DFT results

Measurements on unstrained SiC (F-43m) find a volume of 10.35 Å³/atom (diffraction). We ran PBEsol+D3(BJ) on 3C-SiC [F-43m] (+3% (110) biaxial strain) and found that its volume per atom is 11 Å3/atom.
Experiment gives Ge (Fd-3m) at ambient pressure a volume of 22.64 Å³/atom (298 K, diffraction). When hexagonal-diamond Ge (external pressure of 1.5 GPa) is calculated with optB88-vdW, the volume per atom is 24 Å3/atom.
When GeSc2Se4 [I-4m2] is calculated with PET-OMat-S (machine-learned potential), the volume per atom is 24 Å3/atom.
When ZnCdSeTe [Pmm2] is calculated with PET-OMat-S (machine-learned potential), the volume per atom is 30 Å3/atom.
When TiGe2TaO6 [Fm-3m] (external pressure of 16 GPa) is calculated with SevenNet-l3i5 (machine-learned potential), the volume per atom is 12 Å3/atom.
When SnSSe [P2/m] (+3% axial strain in the [001] direction) is calculated with r2SCAN+D3(BJ)-ATM, the volume per atom is 25 Å3/atom.
When AlTaO4 (C2/m) at ambient pressure is measured, the volume is 11.73 Å³/atom (diffraction). We ran PET-OMat-S (machine-learned potential) on AlTaO4 [P-4m2] (external pressure of 4.5 GPa) and found that its volume per atom is 10 Å3/atom.
Experiment gives LiH2N (I-4) a volume of 8.15 Å³/atom (diffraction). We ran PET-OMAD-S (machine-learned potential) on α-LiH2N [I-4] and found that its volume per atom is 8 Å3/atom.
When CdZnS2 [Ima2] is calculated with PET-OMat-S+D3(BJ) (machine-learned potential), the volume per atom is 22 Å3/atom.
When ZrGe2SiO8 [C2/m] is calculated with SevenNet-0 (machine-learned potential), the volume per atom is 10 Å3/atom.
We ran PBEsol on Pb2ScNbO6 [Pmm2] and found that its volume per atom is 14 Å3/atom.
When spinel Sn3N4 is calculated with PBEsol, the volume per atom is 13 Å3/atom.
In experiments on TlNa2 (C2221), the volume is 30.14 Å³/atom (diffraction). We ran PBE on TlNa2 [P6/mmm] and found that its volume per atom is 30 Å3/atom.
We ran PBE on CaGeSi [R3m] and found that its volume per atom is 23 Å3/atom.
As measured, TiO2 (P42/mnm) has a volume of 10.40 Å³/atom (diffraction). We ran SevenNet-0 (machine-learned potential) on cubic TiO2 [Fm-3m] and found that its volume per atom is 9 Å3/atom.
We ran CHGNet 0.3.0 (machine-learned potential) on MgZnTe2 [P3m1] (+3% (11-20) biaxial strain) and found that its volume per atom is 32 Å3/atom.
In the lab, BaTiO3 (Pm-3m) shows a volume of 13.61 Å³/atom (diffraction). When cubic perovskite BaTiO3 (Pmmm prior to relaxation) is calculated with PBEsol, the volume per atom is 13 Å3/atom.
Experimentally, RuGa (Pm-3m) has a volume of 13.64 Å³/atom (diffraction). When B2 RuGa [Pm-3m] is calculated with revTPSS, the volume per atom is 13 Å3/atom.
We ran MACE-MPA-0 (machine-learned potential) on TiNbO4 [I-4m2] (+0.8% axial strain in the [110] direction) and found that its volume per atom is 13 Å3/atom.
Experimentally, unstrained AuTe2I (Pmma) has a volume of 30.24 Å³/atom (diffraction). We ran r2SCAN on AuTe2I [Pmma] (-0.8% axial strain in the [010] direction) and found that its volume per atom is 32 Å3/atom.
We ran LDA on Cd2SnGeO6 [R3] (external pressure of 12 GPa) and found that its volume per atom is 10 Å3/atom.
When PtPd2 [I4/mmm] is calculated with PBE, the volume per atom is 15 Å3/atom.
We ran SevenNet-l3i5 (machine-learned potential) on SnGeO4 [Cmmm] (+2% (001) biaxial strain) and found that its volume per atom is 11 Å3/atom.
When MgInAlO4 [R3m] (+0.5% axial strain in the [0001] direction) is calculated with SevenNet-l3i5 (machine-learned potential), the volume per atom is 12 Å3/atom.